[r²SCAN+rVV10] Tl2GeBr4Cl2 in Imm2: magnetization M = 0.0 Bohr magnetons per atom
[r²SCAN+rVV10] triclinic sodium tetratungstate in P-1: ρ = 6.40 g cm⁻³, E_hull (compound itself excluded from the hull) = -4 meV per atom, atomisation energy per atom = 6.18 eV/atom
[DFT (r2SCAN)] RbMn2Te2 in Fmmm: magnetization M = 0.0 Bohr magnetons per atom
[DD-RSH-CAM with spin-orbit coupling] tetragonal silver mercury iodide in I-4: theoretical difference between the lowest direct and fundamental band gaps (E_dir − Eg) in DD-RSH-CAM = 0.00 eV
[r²SCAN+rVV10] Mg3Si4O10(OH)2 in P-1: magnetization M = 0.0 Bohr magnetons per atom
[r²SCAN+U] tetragonal MnTiVO4 in P4_122: ρ = 4.57 g cm⁻³, E_hull (compound itself excluded from the hull) = -10 meV per atom
[DFT (r2SCAN)] hexagonal manganese phosphide in P6_3/mmc: largest site-resolved magnetic moment = 3.02 μ_B, Js = 0.00 T, absolute DOS spin polarization at EF = 0.0 %, min(E_non-FM) − EFM = -37 meV per magnetic atom; vs lab value: MnP (Pnma): ordered moment 1.3 μB (for Mn), saturation moment per atom 0.6 μB (low-temperature saturation value)
[r²SCAN+rVV10 with independent particles and HSE06's gap] orthorhombic CsLuHf2O6 in Immm, gap: HSE06, wavelength: 589, thickness: 500: independent-particle electronic dielectric constant = 3.29